Simulation summary

PBEsol+DMFT predicts that Fe4Ni in R-3m, rhombohedral has a largest lasting moment of a d shell in the paramagnet of 1.850 μB, a largest instantaneous moment of a d shell of 2.420 μB and a mass enhancement of the quasiparticles of 3.893.

BEEF-vdW predicts that the (1 0 0) surface of Cu2Zn3 in Fdd2, orthorhombic (film thickness 6.5 Å) (remark: doubtful: the cells may differ in a second way, such as a distortion that only some of them made, so their differences needn't come from the stated change) has a work function of 4.81 eV.

r²SCAN gives CsScCdBr6 in P312, trigonal a calculated band gap of 3.47 eV.

r²SCAN gives V substituting for Nb (site 2 of 2) in Nb3SnS6 in P6322 (1 in 12) a substitution energy of 0.83 eV.

r²SCAN+SOC gives a neutral Y monovacancy (next to 3 C) in Y6C2N in C2/m, monoclinic (36 atoms/cell) (remark: doubtful: the average over energy may be far from the value at the Fermi level itself, and can even change the other way) a density of states within about 0.4 eV of the Fermi level of 0.689 states/eV per atom.

HSE predicts that RbIBr2 in C2/m, monoclinic has a mean electron mass of 0.76 electron masses.

vdW-DF3-opt2 gives Ba3SrNi2H8 in Amm2, orthorhombic an energy of mixing from Sr2NiH4 and Ba2NiH4 in the I4/mmm structure of 6.205 meV/atom.

SOGGA11 predicts that HfO in P-62m, hexagonal has a volume of 12.4 Å³ per atom.

PET-OMat-S (machine-learned potential) predicts that substitutional Cu on the Mn site in Sc2MnGe2 in P4/mbm, tetragonal (1 out of 6) (remark: not the ground state) has a substitution energy of -0.03 eV.

MS-B86bl predicts that substitutional Sb on the Si site in SiBi3S6 in Cmc2_1, orthorhombic (1 out of 4) has a substitution energy of 0.54 eV.

HSE predicts that Mg5Ag6Al in C2/m, monoclinic has a density of states within about 0.4 eV of the Fermi level of 0.232 states/eV per atom.

r²SCAN gives substitutional Sb on the Sn site in Zr5Sn3Si in P6_3/mcm, hexagonal (1 out of 12) a lattice constant a of 8.674 Å, a lattice constant c of 5.870 Å, a mean distance from the doped site to its 13 nearest neighbours of 3.223 Å and a change in volume per atom of -0.172 %.

HSE gives the (1 1 0) surface of CaMg5La4 in P4/mmm, tetragonal (film thickness 11.1 Å) (remark: doubtful: it includes the strain energy of another functional's geometry) a surface energy of 0.78 J/m².

r²SCAN predicts that a neutral Ta vacancy (next to 8 Ta) in TiTa3 in P4/mmm (32-atom cell) has a density of states within about 0.4 eV of the Fermi level of 1.361 states/eV per atom.

GGA-PBEsol gives the (0 1 0) surface of CdHgZn3Te5 in Cm, monoclinic (film thickness 8.8 Å) a surface energy of 0.27 J/m².

optB86b-vdW predicts that the (001) surface of BaNiSn in P213 (10.3 Å film) has a density of states within about 0.2 eV of the Fermi level of 0.658 states/eV per atom.

r²SCAN predicts that the (0 0 1) surface of Sc2Ti2CBi2 in I4/mmm, tetragonal (film thickness 22.3 Å) has a calculated band gap of 0.00 eV.

r²SCAN+SOC gives substitutional Sb on the Sn site in Y5Sn3 in P6_3/mcm, hexagonal (1 out of 12) (remark: doubtful: it includes the strain energy of another functional's geometry) a substitution energy of -0.66 eV.

optB88-vdW predicts that a (10-10)-oriented film of HfAgZn (thickness t ≈ 13 Å (ordered-cell indices), Cu substitution at the outermost Ag sites) has a work function of 4.47 eV.

r²SCAN gives the (10-10) surface of CaMgSc2Zn4 in R-3m, rhombohedral (film thickness 6.8 Å) a work function of 3.38 eV.

GGA-PBEsol predicts that the (010) surface of Ga2AlB2As5 in Cm (7.4 Å film) has an electron affinity of 4.33 eV.

MS0 gives Ga substituting for Ge (site 3 of 3) in K2Cu3Ge5O14 in P-1 (1 in 5) (remark: doubtful: it includes the strain energy of another functional's geometry) a substitution energy of 0.61 eV.

HISS gives substitutional Fe on the Ir site in IrAg2Zn5 in C2/m, monoclinic (1 out of 4) (remark: doubtful) a net spin moment of the cell of 2.517 μB.

vdW-DF2 gives the (10-11) surface of Sr4HgPb2 in R-3m, rhombohedral (film thickness 9.6 Å) (remark: doubtful: it includes the strain energy of another functional's geometry) a surface energy of 0.66 J/m².

r²SCAN gives the (1 1 0) surface of Pd3Te2 in Cmcm, orthorhombic (film thickness 14.8 Å) a density of states within about 0.2 eV of the Fermi level of 0.553 states/eV per atom.

TASK predicts that a nanosheet of ZrSe2 in R-3m, rhombohedral (3-layer-thick film) has an electron affinity of 4.93 eV. In the lab, ZrSe2 (P-3m1) shows an electron affinity of 5.02 eV ((001) face, photoemission threshold minus known band gap).

GGA-PBEsol gives the (1 1 0) surface of Pd2ZnIn in Fm-3m, cubic (film thickness 11.1 Å) a surface energy of 1.14 J/m².

HSE gives a nanosheet of PtTe2 an ionization potential of 5.03 eV.

HSE gives substitutional Si on the O site (site 1 of 2) in BaNi4O8 in R-3m, rhombohedral (1 out of 16) a net spin moment of the cell of 10 μB and a largest spin moment on one atom of 1.659 μB.

WC predicts that the (0 0 1) surface of Sr8Ag in I4/mmm, tetragonal (film thickness 6.6 Å) (remark: doubtful: it includes the strain energy of another functional's geometry) has a surface energy of 0.64 J/m².

GGA-PBEsol gives a neutral Co monovacancy (14-fold site) in TiIr2Co3Al2 in P-4m2, tetragonal (32-atom simulation cell, with respect to the elemental phases) a defect formation energy of 0.92 eV.

HISS gives RhCu3 in I4/mmm, tetragonal a density of states within about 0.4 eV of the Fermi level of 0.294 states/eV per atom.